formula, space group, case, measured, functional, remark, result
TlLi3Te3, #221, "substitutional lead on the thallium site, site fraction 1/8", -, MACE-MPA-0 (machine-learned potential), -, substitution energy -0.1 eV
Cu2O, Pn-3m, "(111) surface, 10.0 Å film", "ionisation energy = 5.54 eV (cuprite, simple cubic, (111) face, 300 K, photoemission with 6 eV laser light)", PBEsol+D3(BJ), -, ionization energy 4.9 eV
V2FeMnO7, #5, "neutral oxygen vacancy (site 4 of 4), 33-atom cell, μi = μi(pure element)", -, r2SCAN+rVV10, doubtful: it includes the strain energy of another functional's geometry, formation energy 4.5 eV
Ga2SeS, -, "neutral Se-on-S antisite in a sheet, 48-atom cell", -, AM05, -, ionization energy 5.4 eV
GaInSeTe, #160, "sheet, N = 2 layers", -, HSE06@PBE, -, theoretical band gap 0.8 eV
In2Sc3YN6, #25, "neutral scandium vacancy (site 1 of 3), 24-atom cell, μi = μi(pure element)", -, DFT-PBE, -, formation energy 8.5 eV
NaCl, -, "(110) surface plane, film 5.9 angstroms in thickness", "bulk NaCl (NaCl structure, Fm-3m): band gap = 8.6 eV", PBE+D3, -, theoretical smallest direct gap 4.009 eV
Cu2SSe, #156, "neutral sulfur vacancy (site 1 of 3), 36-site supercell", -, DFT-PBE, -, mean outward shift of the defect site's first shell of neighbours 0.465 Å; largest shift of a host atom 0.708 Å
Ca5Sr, #12, "substitutional barium on the strontium site, site fraction 1/6", -, DFT-PBE, -, density of states within about 0.4 eV of the Fermi level 1.232 states/eV per atom
RuBiO3, #161, -, -, r2SCAN+rVV10, doubtful: it includes the strain energy of another functional's geometry, formation energy -1.2 eV per atom
Pb2SSe, P4/mmm, "neutral Se-on-Pb antisite (next to 2 S and 4 Se), 32-atom cell", -, DFT (LDA), "doubtful: the moment doesn't fit the electron count, so bands are partly filled on this k-mesh", net spin moment of the cell 0.661 μB; largest spin moment on one atom 0.171 μB
Sb2SSeTe, R3m, -, -, PBE+D3(BJ), -, volume 27 Å³ per atom
B3 ZnO, -, "(110) surface plane, film 9.8 angstroms in thickness", "ZnO (P63mc): ionisation energy = 7.7 eV (hole-blocking layer, quoted as HOMO level)", PBE+D4, -, ionization energy 6.0 eV
rocksalt PbSe, -, "(110) surface plane, film 8.8 angstroms in thickness", PbSe (Fm-3m): electron affinity = 4.2 eV, DFT-PBE, -, electron affinity 3.6 eV
InMo3Te3, #176, "(0001) surface plane, film 4.6 angstroms in thickness", -, HSEsol, "doubtful: the step to a band edge, which was taken from another method's bands, may not hold here", work function 4.8 eV
SnPbCs2I4Br2, #47, -, -, HSE03, -, theoretical band gap 0.8 eV